* half-Heusler NiYSb: PET-MAD-S 1.6+D3(BJ) (machine-learned potential) (remark: doubtful) Tr(κL)/3 at 300 K 7.513 W/m-K, direction-averaged lattice contribution to the thermal conductivity at 300 K with every element isotopically pure 7.684 W/m-K [lab value: thermal conductivity 2.3 W/(m K) (300 K, lattice part)]
* tetragonal In4AuCo in No. 123: HSE (remark: without LO-TO splitting) highest Γ-point phonon frequency 196 cm^-1
* InGa4As2Sb3 in R3m, -0.75% uniaxial strain along [0001]: HSE ΔE vs. the undeformed cell 0.523 meV/atom, σ (uniaxial, tension positive) -0.815 GPa
* orthorhombic Fe2V in No. 71: LDA (remark: doubtful) average DOS within approximately ±0.2 eV of the Fermi level 0.726 states/eV per atom, mean Fermi velocity ⟨vF⟩ 3.350 10⁵ m/s, spin polarization P close to the Fermi level 9.07 %, maximum local spin moment 1.991 μB
* trigonal V5Nb in No. 164: GGA-PBEsol ρ × λ parallel to the c axis 5.193 10⁻¹⁶ Ω m², ν_VRH 0.400, longitudinal wave velocity of the polycrystalline aggregate 5.923 km/s, aggregate shear-wave velocity VS 2.417 km/s, Debye temperature (elastic) 340.1 K
* Cs4TlBr5 in I4: HLE16 one-third of the trace of the high-frequency dielectric tensor 2.259, zero-frequency electronic refractive index (directional average) 1.503, birefringence (ne − no) -0.006
* 4H-silver in No. 194, biaxially strained by +2% in the (0001) plane: HSE (remark: doubtful) ΔE vs. the undeformed cell 6.872 meV/atom
* ScBiSb2Se2Te4 in Pm, +1% biaxial strain in the (010) plane: vdW-DF-C09 volume per atom 30.2 Å³/atom